Q: What does DFT (PBEsol) give for NbW2 (space group I4/mmm)?
A: The bulk modulus is 275 GPa.

Q: What does DFT (PBEsol) give for ZrTi3O8 (space group C222)?
A: The bulk modulus is 190 GPa.

Task: estimate the PBE+D3(BJ) result for B2NP (space group Amm2) (-1.5% uniaxial strain along [100]).
Answer: bulk modulus 170 GPa

Q: What does PET-OMat-S+D3(BJ) (machine-learned potential) give for Sc4C3 (space group R-3m, rhombohedral)?
A: The bulk modulus is 121 GPa.
In the lab, Sc4C3 (I-43d) shows a bulk modulus of 157 GPa.

Q: What does DFT (PBEsol) give for NbTiN2 (space group P-6m2, hexagonal)?
A: The bulk modulus is 303 GPa.

Task: estimate the DFT (PBEsol) result for SrP (space group P-62m, hexagonal).
Answer: bulk modulus 49 GPa

Q: What does r2SCAN meta-GGA give for AlTaWTi (space group F-43m, cubic)?
A: The bulk modulus is 188 GPa.

Task: estimate the DFT (PBEsol) result for Pd2ZrSi2 (space group I4/mmm, tetragonal).
Answer: bulk modulus 177 GPa

Q: What does DFT (PBEsol) give for cubic dirubidium telluride (-2% uniaxial strain along [001])?
A: The bulk modulus is 13 GPa.

Q: What does DFT (PBEsol) give for antifluorite dilithium telluride?
A: The bulk modulus is 27 GPa.

Q: What does DFT (PBEsol) give for CsCl-type cobalt monoaluminide (at 9 GPa)?
A: The bulk modulus is 232 GPa.
Experiment gives CoAl (Pm-3m) at ambient pressure a bulk modulus of 162 GPa.

Q: What does DFT (PBEsol) give for MoHfSi (space group P3m1, trigonal)?
A: The bulk modulus is 156 GPa.

Task: estimate the DFT (PBEsol) result for L21 GaCu2Sc.
Answer: bulk modulus 120 GPa

Q: What does r2SCAN meta-GGA give for RuZr2B (space group P6_3/mmc, hexagonal)?
A: The bulk modulus is 153 GPa.

Task: estimate the PET-OMAD-S (machine-learned potential) result for AlVB (space group Cmcm, orthorhombic).
Answer: bulk modulus 181 GPa

Q: What does PET-OMAD-S (machine-learned potential) give for ordered Hg0.5Mg0.5S (space group R3m, rhombohedral)?
A: The bulk modulus is 57 GPa.